Calculations on ordered In0.5Ga0.5P [P3m1, no. 156] (-0.8% biaxial strain in the (0001) plane) with GGA-PBEsol (remark: without LO-TO splitting) yield a highest Γ-point phonon frequency of 356 cm^-1. Experimentally, unstrained In0.5Ga0.5P (alloy, F-43m) has a highest zone-centre phonon of 372 cm⁻¹ (infrared transmission).
Calculations on AsB2N [P-4m2, no. 115] with GGA-PBEsol (remark: without LO-TO splitting) yield a highest Γ-point phonon frequency of 836 cm^-1.
Calculations on the barium sodium sulfide BaNa2S2 [P-3m1, no. 164] with GGA-PBE (remark: without LO-TO splitting) yield a highest Γ-point phonon frequency of 217 cm^-1.
With GGA-PBE, we obtain for B2PSb [P3m1, no. 156] (remark: without LO-TO splitting) a highest Γ-point phonon frequency of 733 cm^-1.
With GGA-PBE, we obtain for the scandium bismuth gallium oxide ScBiGa2O6 [R3, no. 146] (remark: without LO-TO splitting) a highest Γ-point phonon frequency of 616 cm^-1.
With GGA-PBEsol, we obtain for M'-LuTaO4 [P2/c] (remark: without LO-TO splitting) a highest Γ-point phonon frequency of 807 cm^-1.
With PET-OMat-S (machine-learned potential), we obtain for LaAl7N8 [P4/mmm] (remark: without LO-TO splitting) a highest Γ-point phonon frequency of 883 cm^-1.
With GGA-PBEsol, we obtain for the lithium rhodium arsenide LiRh2As [Fm-3m, no. 225] (at 12 GPa) (remark: without LO-TO splitting) a highest Γ-point phonon frequency of 477 cm^-1.
With r²SCAN, we obtain for delafossite AgAlO2 [R-3m] (remark: without LO-TO splitting) a highest Γ-point phonon frequency of 630 cm^-1. In experiments on it, the highest zone-centre phonon is 711 cm⁻¹ (3-layer polytype, powder, Raman).
With GGA-PBE, we obtain for the sodium lanthanum oxide NaLaO2 [I41/amd, no. 141] (remark: without LO-TO splitting) a highest Γ-point phonon frequency of 365 cm^-1.
Calculations on ordered KCl0.5Br0.5 [R-3m, no. 166] (+0.5% biaxial strain in the (0001) plane) with GGA-PBEsol (remark: without LO-TO splitting) yield a highest Γ-point phonon frequency of 147 cm^-1.
With PBE+D4, we obtain for BaHg intermetallic [Pm-3m, no. 221] (remark: without LO-TO splitting) a highest Γ-point phonon frequency of 73 cm^-1.
Calculations on wurtzite HgTe [P63mc, no. 186] with PBE+D3(BJ) (remark: without LO-TO splitting) yield a highest Γ-point phonon frequency of 136 cm^-1. In experiments on HgTe (zinc blende, F-43m), the highest zone-centre phonon is 116 cm⁻¹ (film, 1.5 K, resonant Raman scattering).
Calculations on the gallium indium phosphide GaIn2P3 [Cmcm, no. 63] with PET-MAD-S 1.6 (machine-learned potential) (remark: without LO-TO splitting) yield a highest Γ-point phonon frequency of 345 cm^-1.
With PET-OMat-S (machine-learned potential), we obtain for ordered AlP0.6As0.4 [R3m, no. 160] (remark: without LO-TO splitting) a highest Γ-point phonon frequency of 455 cm^-1.
With GGA-PBEsol, we obtain for the magnesium tin nitride MgSnN2 [R3m, no. 160] (on the lattice of MgGeN2) (remark: without LO-TO splitting) a highest Γ-point phonon frequency of 767 cm^-1.
With Tersoff (force field), we obtain for ordered Si0.5Ge0.5 [P21/m, no. 11] (+1% biaxial strain in the (001) plane) (remark: without LO-TO splitting) a highest Γ-point phonon frequency of 508 cm^-1. Experimentally, Si0.5Ge0.5 (diamond-type random alloy, Fd-3m) has a highest zone-centre phonon of 490 cm⁻¹ (film, 300 K, Raman scattering).
Calculations on the osmium germanide OsGe [P213, no. 198] (+0.8% biaxial strain in the (111) plane) with PET-OMAD-S+D3(BJ) (machine-learned potential) (remark: without LO-TO splitting) yield a highest Γ-point phonon frequency of 315 cm^-1.
Calculations on SrMg2Pb [P4/mmm] with PET-MAD-S 1.6 (machine-learned potential) (remark: doubtful: it relaxed to a cell whose proportions differ from the given one's by over 8%; without LO-TO splitting) yield a highest Γ-point phonon frequency of 186 cm^-1.
Calculations on SrAuBi intermetallic [P63/mmc, no. 194] (+1% biaxial strain in the (10-10) plane, other dimensions held) with GGA-PBE (remark: without LO-TO splitting) yield a highest Γ-point phonon frequency of 114 cm^-1.
With PET-OMat-S (machine-learned potential), we obtain for AgCuAl3 [P2/m] (remark: without LO-TO splitting) a highest Γ-point phonon frequency of 323 cm^-1.
With PET-MAD-S 1.6+D3(BJ) (machine-learned potential), we obtain for ordered Cd0.5Hg0.5Te [P3m1, no. 156] (+1.5% biaxial strain in the (0001) plane, other dimensions held) (remark: without LO-TO splitting) a highest Γ-point phonon frequency of 140 cm^-1.
Calculations on CsRbSnF6 [P3m1] with PET-MAD-S 1.6 (machine-learned potential) (remark: without LO-TO splitting) yield a highest Γ-point phonon frequency of 550 cm^-1.
With GGA-PBE, we obtain for InGaAlP3 [Imm2] (+1% biaxial strain in the (001) plane) (remark: without LO-TO splitting) a highest Γ-point phonon frequency of 409 cm^-1.
Calculations on the magnesium zinc oxide Mg3Zn4O7 [R3m, no. 160] (R3m order with 29% unlike pairs) with MACE-MPA-0 (machine-learned potential) (remark: without LO-TO splitting) yield a highest Γ-point phonon frequency of 573 cm^-1.
With PET-MAD-S 1.6 (machine-learned potential), we obtain for Sc3AlN4 [I4/mmm] (remark: without LO-TO splitting) a highest Γ-point phonon frequency of 612 cm^-1.
Calculations on ordered Hf0.75Ti0.25O2 [P-43m, no. 215] with r²SCAN (remark: without LO-TO splitting) yield a highest Γ-point phonon frequency of 749 cm^-1.
Calculations on ClNaO3 [P21/m, no. 11] with PBEsol+D3 (remark: without LO-TO splitting) yield a highest Γ-point phonon frequency of 952 cm^-1. In the lab, ClNaO3 (P213) shows a highest zone-centre phonon of 984 cm⁻¹ (Raman).
Calculations on the iridium nickel silicide IrNi3Si4 [Pm, no. 6] with GFN1-xTB (tight binding) (remark: doubtful: it relaxed to a cell whose proportions differ from the given one's by over 8%; without LO-TO splitting) yield a highest Γ-point phonon frequency of 340 cm^-1.
With GGA-PBE, we obtain for the indium scandium nitride InSc2N3 [P-3m1, no. 164] (remark: without LO-TO splitting) a highest Γ-point phonon frequency of 601 cm^-1.
With GGA-PBEsol, we obtain for ordered In0.5Ga0.25Al0.25N [I-4, no. 82] (+3% biaxial strain in the (001) plane, other dimensions held) (remark: without LO-TO splitting) a highest Γ-point phonon frequency of 608 cm^-1.
Calculations on ordered Si0.5Sn0.5 [Pmma, no. 51] (-2.4% biaxial strain in the (100) plane) with vdW-DF-C09 (remark: without LO-TO splitting) yield a highest Γ-point phonon frequency of 413 cm^-1.